We ran r2SCAN+rVV10 on rhombohedral Ge2Te3(0001) surface (R-3m, No. 166) and found that its surface formation energy is 0.19 J m-2.
When monoclinic K5Bi2Sb2(20-1) surface (C2/m, No. 12) is calculated with DFT-r2SCAN (remark: perhaps lowered by a distortion), the surface formation energy is 0.20 J m-2.
We ran r2SCAN+rVV10 on Sr2Sn (Pnma) and found that its κ_L along the highest-κ direction at 300 K (r2SCAN, BTE) is 1.21 W/(m·K).
When mullite-type Bi2Al4O9 is calculated with DFT-r2SCAN, the BTE-calculated LTC along the a axis at 300 K using r2SCAN is 7.89 W/(m·K), the b-axis κ_l at T = 300 K obtained by solving the BTE with the r²SCAN functional is 9.21 W/(m·K), the c-axis lattice thermal conductivity at 300 K from the Boltzmann transport equation with r2SCAN is 9.48 W/(m·K), the phonon mean free path at 50% cumulative lattice thermal conductivity at 300 K (BTE, r2SCAN) is 109.5 nm, the directionally averaged lattice thermal conductivity κ_l at 300 K for a monoisotopic composition (Peierls–Boltzmann equation, r2SCAN) is 8.89 W/(m·K) and the four-phonon scattering fraction for heat-carrying modes at 300 K from the Boltzmann transport equation with r2SCAN is 4.2 %.
When ErZn2 (Imma) is calculated with phonons alone in r2SCAN, at 300 K, the electron MFP at 300 K from r²SCAN is 5.8 nm.
We ran Boltzmann equation in r2SCAN, with Y's mass set to 114.8 on β-Y2Si2O7 (C2/m) (temperature: 300, mass of: Y, mass: 114.8) and found that its wave-like tunneling fraction of the lattice thermal conductivity at 300 K from the Boltzmann transport equation in r2SCAN with the mass of one element altered is 3.19 %, its four-phonon scattering fraction for heat-carrying modes at 300 K from the Boltzmann transport equation with r2SCAN and an altered atomic mass for one element is 13.6 %, its phonon MFP at 50% κ_L accumulation at 300 K from the r2SCAN BTE with the atomic mass of one element modified is 41.5 nm, its κ_ph,a (300 K, r2SCAN BTE, modified mass for one atomic species) is 10.41 W/(m·K), its b-axis lattice thermal conductivity at 300 K (BTE, r2SCAN) with the atomic mass of one element changed is 5.93 W/(m·K) and its κ_ph ∥ c (300 K, phonon BTE, DFT-r2SCAN, modified mass for one element) is 8.12 W/(m·K).
We ran r2SCAN+DMFT at 600 K with a fixed double counting, paramagnetic, from the conductivity under 0.5 eV on orthorhombic MgFeCo (Imma, No. 74) (double counting: fixed, bands: r2scan, kelvin: 600, wavelength: 5000) and found that its plasma energy ħω_p from σ_1(ω) below 0.5 eV in dynamical mean-field theory is 4.67 eV.
When hexagonal InTi4N3 (P6_3/mmc, No. 194) is calculated with isotropic Eliashberg theory in r2SCAN, the superconducting transition temperature from isotropic Eliashberg theory is 0.0 K.
We ran DFT-HSE06 on Mg4HgS5 (Cmc21) and found that its computed minimum vertical gap between the valence and conduction bands is 3.33 eV.
As measured, BaTi2O5 (C2) has a volume of 12.70 Å³/atom (293 K, diffraction). When orthorhombic BT2 (Pnma, No. 62) is calculated with r2SCANh, the average volume per atom is 13.7 A^3/atom.
We ran r2SCAN+rVV10 on tetragonal Ga2TeS2 (I4_1md, No. 109) and found that its highest piezoelectric coupling k² for thickness-longitudinal vibration is 0.3 %, its maximum longitudinal piezoelectric coefficient d_33 is 2.63 pC/N, its largest e_33 over all crystal orientations is 0.10 C/m2, its maximum effective transverse piezoelectric coefficient e31,f is 0.13 C/m2, its largest g_33 over all crystal orientations is 39.9 mV m/N and its highest thin-film figure of merit for energy harvesting (e31,f²/ε) is 0.3 GPa.
We ran DFT-r2SCAN on orthorhombic Pd3Cu13(011) surface (Amm2, No. 38) and found that its surface formation energy is 1.78 J m-2.
When triclinic BGGS (P1, No. 1) is calculated with DFT-r2SCAN, the modulus of rigidity (G) is 18 GPa and the elastic modulus (E) is 47 GPa.
When monoclinic Mo6Fe11C5(22-1) surface (C2/m, No. 12) is calculated with DFT-r2SCAN, the surface formation energy is 2.54 J m-2.
When Hf2NbC (R-3m) is calculated with DFT-r2SCAN, the modulus of rigidity (G) is 73 GPa and the elastic modulus (E) is 189 GPa.
We ran DFT-r2SCAN on tetragonal Pd6GaAl(001) surface (P4/mmm, No. 123) and found that its surface formation energy is 1.40 J m-2.
When monoclinic As4Se5 (P2_1, No. 4) is calculated with DFT-r2SCAN, the computed minimum vertical gap between the valence and conduction bands is 1.68 eV.
When Heusler TbCu2In is calculated with DFT-r2SCAN, the compression modulus is 96 GPa.
We ran DFT-r2SCAN on tetragonal RbCd4Bi3(001) surface (P4/mmm, No. 123) and found that its surface formation energy is 0.18 J m-2.
When trigonal Rb3DyNb2O8 (P-3m1, No. 164) is calculated with DFT-r2SCAN, the calculated density is 4.65 g/cc and the E_compound − E_competing phases is 1 meV/atom.
We ran Meep, on r2SCAN on trigonal LaScCu2Si2 (P-3m1, No. 164) and found that its dense L/S contrast of the mask is 92.6 % and its mask's best-focus shift between two pitches is 9.6 nm.
When orthorhombic BaCaSn (Pnma, No. 62) (temperature: 600, carriers: holes, doping: 19) is calculated with DFT-r2SCAN, the AMSET hole mobility along the second-best axis at 600 K is 8 cm2/V·s, the relative contribution of polar optical phonons to hole scattering in the pure crystal at 600 K is 91 %, the inverse hole lifetime due to polar phonons in the impurity-free crystal at 600 K is 222.0 per ps, the hole drift mobility μ computed using AMSET at a carrier density of 10¹⁹ cm⁻³ and 600 K is 5 cm2/V·s, the p-type conductivity at p = 10¹⁹ cm⁻³ and 600 K (AMSET) is 9 S/cm and the AMSET best-axis power factor S²σ at optimal hole doping at 600 K is 10.4 μW/(cm K²).
We ran r2SCAN+rVV10 on orthorhombic ZnSnAsP(121) surface (I2_12_12_1, No. 24) and found that its surface formation energy is 0.91 J m-2.
When LaSiBO5 stillwellite (P3_1, No. 144) is calculated with HSE06, on the structure from r2SCANh, the electronic contribution to the relative permittivity at the HSE06 level is 3.14.